## USeAs [P4/nmm]
mBEEF results
volume: 22.5 Å³/atom
lab value: volume = 22.11 Å³/atom (diffraction)

## TaCo₄Au [F4̄3m]
PBEsol+DMFT results
calculated band gap: 0.00 eV

## In7P4As3 [R3m], R3m order with 29% unlike pairs
MS0 results
hole mass (harmonic mean over directions): 0.093 m_e

## LaAlO [P4/nmm], -1% biaxial strain in the (001) plane
PBEsol results
volume: 21.6 Å³/atom

## C₆H₄S₄ [P2₁/c], at 3 GPa
PBEsol+D3(BJ) results
remark: doubtful
mean electron mass: 1.09 m_e

## Cd₃Y₄Fe₂ [P2/m], on the lattice of Mg3Y4Fe2
PBEsol results
bulk modulus: 48 GPa

## MoWCoNi2Si4 [C2]
HSE06 results
calculated band gap: 0.00 eV

## LiCuBi2O2S2 [P-4m2]
N12-SX results
calculated band gap: 1.72 eV

## ordered Ba₀.₂Ca₀.₈Te₀.₆Se₀.₄ [Cm], +2.4% biaxial strain in the (010) plane, other dimensions held
HSE06 results
remark: doubtful
mean electron mass: 0.39 m_e

## ordered Ta₀.₈Nb₀.₂Mo [P4/mmm], +0.75% shear strain between [100] and [001]
MVS results
density of states within about 0.2 eV of the Fermi level: 0.691 states/eV per atom

## Si₄CSn₃ [R3m], at 3 GPa
r²SCAN results
volume: 22.2 Å³/atom

## La₂SSe₂ [C2/m]
AM05 results
energy of formation: -1.98 eV/atom

## Ba₂SrV₃O₉ [P1]
PBE+U results
lattice constant a: 5.701 Å
lattice constant b: 5.705 Å
lattice constant c: 13.95 Å

## CaV₂Se₄ [Pnma]
PBEsol results
volume: 20.2 Å³/atom

## SrSnO3 [Imma], +2% biaxial strain in the (100) plane
HSE06 results
longest distance from O to its first shell of neighbours: 2.095 Å
strain normal to the (100) plane: -1.282 %

## LaRuSn [P4/nmm]
PBEsol results
density of states within about 0.2 eV of the Fermi level: 0.975 states/eV per atom
shear modulus (Hill average): 27.34 GPa
Young's modulus (Hill average): 73.05 GPa
elastic constant C11: 137.0 GPa
elastic constant C12: 69.01 GPa
elastic constant C13: 39.07 GPa